{"compound": "W3MoGeSi7", "space_group": "#6", "system": "-1% biaxial strain in the (010) plane", "method": "r2SCAN meta-GGA", "density of states within about 0.4 eV of the Fermi level [states/eV per atom]": 0.104, "energy relative to the unstrained cell [meV/atom]": 5.585, "mean in-plane stress, positive in tension [GPa]": -6.384}
{"compound": "cubic double perovskite Ba2MgWO6", "system": "+1.6% biaxial strain in the (001) plane, other dimensions held", "method": "HSE06@PBE", "calculated band gap [eV]": 4.60}
{"compound": "WCrO6", "space_group": "#123", "system": "-3% biaxial strain in the (001) plane, other dimensions held", "method": "r2SCAN meta-GGA", "remark": "doubtful", "largest spin moment on one atom [μB]": 0.400}
{"compound": "HfNb2VC4", "space_group": "#160", "method": "DFT (PBEsol)", "formation energy [eV/atom]": -0.67}
{"compound": "Pb2Nb2O7", "space_group": "Fd-3m", "method": "DFT-LDA", "hole mass (harmonic mean over directions) [m_e]": 1.788}
{"compound": "FeCoPtNi", "space_group": "Pmmm", "system": "+1.6% biaxial strain in the (010) plane, other dimensions held", "method": "DFT (PBEsol)", "magnetic moment [μB/atom]": 1.40, "experimental value": "unstrained Fe0.25Co0.25Ni0.25Pt0.25 (alloy, Fm-3m): saturation moment per atom = 1.464 μB (magnetization isotherm at 50 K)"}
{"compound": "Sc4InB2N7", "space_group": "#8", "system": "-1% biaxial strain in the (001) plane", "method": "DFT (PBE)", "hole mass (harmonic mean over directions) [m_e]": 0.597, "energy relative to the unstrained cell [meV/atom]": 1.915, "mean in-plane stress, positive in tension [GPa]": -2.445}
{"compound": "TiSi", "space_group": "#65", "system": "+2% uniaxial strain along [010]", "method": "DFT (PBEsol)", "lowest optical phonon at the zone centre (negative if imaginary) [cm⁻¹]": 123.8}